DFT results

- CdSe (space group Pmmn): DFT-HSE06 volume per atom 31.7 Å3/atom; vs experimental value: CdSe (P63mc): volume = 28.05 Å³/atom (diffraction)
- LaYGeSe (space group R3m, No. 160): PET-MAD-S 1.6 (machine-learned potential) volume per atom 27.6 Å3/atom
- Sb6SeTe8 (space group C2/m, No. 12): PET-OMat-S+D3(BJ) (machine-learned potential) volume per atom 31.2 Å3/atom
- Mg2SnSiAs4 (space group I-4, No. 82): DFT-PBEsol volume per atom 25.4 Å3/atom
- Ca2AgC (space group Cmcm): PET-MAD-S 1.6 (machine-learned potential) volume per atom 21.7 Å3/atom
- YLuS3 (space group Cmcm, No. 63): DFT-r2SCAN volume per atom 22.0 Å3/atom
- TiTaMoIr (space group F-43m, No. 216): PET-MAD-S 1.6 (machine-learned potential) volume per atom 15.8 Å3/atom
- Al5P2As3 (space group Imm2, No. 44): PET-OMAD-S+D3(BJ) (machine-learned potential) volume per atom 21.3 Å3/atom
- SrNi2Zn3 (space group Cmcm, No. 63): DFT-PBEsol volume per atom 16.6 Å3/atom
- Rb3RhF6 (space group P-3m1, No. 164): DFT-r2SCAN volume per atom 22.1 Å3/atom
- Ag7AuAl2Sb (space group Cm, No. 8): SOGGA11 volume per atom 18.8 Å3/atom
- Pd3Au5 (space group Cmmm, No. 65): PET-OMAD-S (machine-learned potential) volume per atom 16.0 Å3/atom
- antiperovskite Sr3SnO: DFT-r2SCAN volume per atom 27.4 Å3/atom
- Ti2MnCo6As6 (space group R-3, No. 148): SevenNet-l3i5 (machine-learned potential) volume per atom 14.4 Å3/atom
- ZnPS3 (space group P-1, No. 2): rVV10 volume per atom 21.6 Å3/atom
- ScYAsSb (space group R3m, No. 160): DFT-r2SCAN volume per atom 25.0 Å3/atom
- BaAg2BiAs (space group P4/nmm, No. 129): MACE-MPA-0 (machine-learned potential) volume per atom 26.9 Å3/atom
- YNiCuZn (space group R3m, No. 160): PET-OMat-S (machine-learned potential) volume per atom 17.1 Å3/atom
- Ba2SrZr2PbO9 (space group P-3m1, No. 164): DFT-PBEsol volume per atom 14.8 Å3/atom
- Ag3Cu2Al2 (space group R3m, No. 160): DFT-PBEsol volume per atom 14.9 Å3/atom
- Hf4Ni3Cu (space group Pm): DFT-r2SCAN volume per atom 16.2 Å3/atom
- ZrMoSi (space group Fmmm, No. 69): PET-MAD-S 1.6 (machine-learned potential) volume per atom 17.1 Å3/atom
- Sr2MgPt2Sn3 (space group Cm, No. 8): DFT-r2SCAN volume per atom 24.6 Å3/atom
- V2Co2Zn (space group P4/mbm, No. 127): DFT-r2SCAN volume per atom 12.1 Å3/atom
- Ag6Cu (space group R-3m, No. 166): EAM (force field) volume per atom 16.4 Å3/atom
- HfScNbB6 (space group P-6m2): DFT-HSE06 volume per atom 9.5 Å3/atom
- TaSn2S3Se3 (space group Cm): rev-vdW-DF2 volume per atom 23.9 Å3/atom
- Ta3WMn2 (space group P4/mmm, No. 123): DFT-PBEsol volume per atom 14.8 Å3/atom
- AlB3N4 (space group R3m): DFT-PBEsol volume per atom 7.0 Å3/atom
- Rb4Al5In (space group Imm2, No. 44): DFT-r2SCAN volume per atom 33.2 Å3/atom
- TiMoC (space group R3m, No. 160): r²SCAN+SOC volume per atom 12.7 Å3/atom
- CsTlSe2 (space group I4/mcm, No. 140): PET-MAD-S 1.6 (machine-learned potential) volume per atom 34.8 Å3/atom